compound, space group, system, functional, computed bandgap [eV], experimental value
NSc, P63/mmc, started as NiAs type, r2SCANh, 1.04, NSc (Fm-3m): band gap 0.9 eV
GaLiS2, P21, "+3.6% uniaxial strain along [100], other dimensions held", GGA-PBEsol, 2.19, "unstrained GaLiS2 (orthorhombic Pna21): band gap 4.15 eV (single crystal, optical absorption)"
NbSSe3W, P3m1, +1% biaxial strain in the (0001) plane, GGA-PBE, 0.00, -
Ga2MgSe4, I-42m, -, GGA-PBEsol, 1.02, "Ga2MgSe4 (defect chalcopyrite-like, tetragonal, I-4): band gap 2.96 eV (powder, 300 K, UV-Vis-NIR diffuse reflectance)"
N2OSi2, Cmc21, -2.4% biaxial strain in the (001) plane, GGA-PBE, 5.24, -
AsIn4P3, Amm2, -, r2SCAN0, 1.81, -
Al2BiLaO6, P42/mcm, -, r2SCAN0, 5.33, -
AlLaO3, Imma, -, PBE+D3, 3.71, "AlLaO3 (perovskite, R-3c): band gap 5.6 eV"
AlAsGaP, P3m1, -, HSE06@PBE, 1.85, -
Nb6BiSb, Pm-3, +1.5% shear strain between [001] and [110], GGA-PBEsol, 0.00, -
Ga2InO6Sc, P-3m1, -1% biaxial strain in the (10-10) plane, HSE, 3.87, -
CrB-type NiZr, -, at 15 GPa, PW91, 0.00, "NiZr (CrB type, Cmcm) at ambient pressure: band gap 0 eV (a metal, no gap)"
ilmenite-type CaO3Sn, -, +0.5% uniaxial strain along [0001], rev-vdW-DF2, 2.84, "unstrained CaO3Sn (R-3): band gap 4.4 eV (powder, optical absorption)"
kochkarite (Bi4PbTe7), -, -0.75% biaxial strain in the (0001) plane, optB86b-vdW, 0.35, unstrained Bi4PbTe7 (P-3m1): band gap 0.2 eV
AgCs6CuO2, P-6m2, "-1.5% biaxial strain in the (0001) plane, other dimensions held", r²SCAN, 1.73, -
wurtzite AlN, P63mc, -, GW (G₀W₀@PBE), 5.53, "band gap 6.2 eV (2H, direct)"
Ge3Si3N8, Pm, -, PBE+D3, 3.38, -
B4Ga2N3P3, Amm2, -, HSE06@PBE, 1.30, -
AlGaO3, R3c, -0.5% uniaxial strain along [0001], HSE06@PBE, 5.70, "AlGaO3 (alloy, R-3c): band gap 6.45 eV (film, XPS energy-loss onset)"
wurtzite CdS, P63mc, -, PBE0, 2.80, band gap 2.42 eV (hexagonal)
GaI8Mg2Tl, Cmmm, on the lattice of Mg2TlInI8, GGA-PBEsol, 0.00, -
Li3O16Ti8, P-4m2, +3% uniaxial strain along [001], optB88-vdW, 0.00, -
CdPb2Sn3Te6, P4/mmm, -, GGA-PBEsol, 0.00, -
cubic BaO3Ti, Pm-3m, +1.5% biaxial strain in the (110) plane, GW (G₀W₀@LDA), 2.97, "unstrained BaO3Ti (Pm-3m): band gap 3.41 eV (thermal gap from high-temperature equilibrium conductivity (above 600 C), conductivity minimum vs PO2)"